N12-SX predicts that Na2InScSe4 (sodium indium scandium selenide) (space group I-4, #82) (keeping the Na2InGaSe4 lattice) has a calculated smallest direct gap of 3.585 eV. rVV10 predicts that CO2-III (space group Cmce, #64) (+2.25% isotropic strain within the (010) plane) has a calculated smallest direct gap of 6.754 eV. DFT-HSE06 gives Mg2SbAs3 (space group Cmc21) (at 2 GPa) a calculated smallest direct gap of 1.504 eV. DFT-HSE06 predicts that AlGa3N3P (space group R3m, #160) has a calculated smallest direct gap of 0.929 eV. PBEsol+D3 gives Cd2MgS3 (cadmium magnesium sulfide) (space group Cc, #9) a calculated smallest direct gap of 1.696 eV. GW (G0W0 from HSE06) gives Al6P3AsSb2 (space group P3m1, #156) a calculated smallest direct gap of 1.684 eV. DFT-HSE06 predicts that MgCd3STe3 (space group R3m) has a calculated smallest direct gap of 1.351 eV. Measurements on unstrained Ta2O5 (Amm2) find a band gap of 4.0 eV (powder, diffuse reflectance). DFT-HSE06 gives Ta2O5 (tantalum oxide) (space group C2/m, #12) ((010)-plane biaxial strain: -2.25%, cell clamped out of plane) a calculated smallest direct gap of 4.961 eV and a directionally averaged hole effective mass (harmonic mean) of 1.219 m_0. TPSSh predicts that AgLiB2S4 (space group I-4, #82) (remark: doubtful: the run may have ended in a false, metastable or unconverged electronic or spin state) has a calculated smallest direct gap of 3.253 eV. PBE0@PBE gives GeSi3O8 (space group P2/m, #10) a calculated smallest direct gap of 6.668 eV. DFT-HSE06 predicts that Ga6AlPSb6 (space group Imm2) (-1% biaxial strain in the (001) plane) has a calculated smallest direct gap of 0.969 eV, a directionally averaged hole effective mass (harmonic mean) of 0.194 m_0, a ΔE vs. the undeformed cell of 1.733 meV per atom and a mean in-plane normal stress in the tension-positive convention of -1.022 GPa. DFT-HSE06 gives NaHS (space group P21/m, #11) (keeping the NaHSe lattice) a calculated smallest direct gap of 3.945 eV.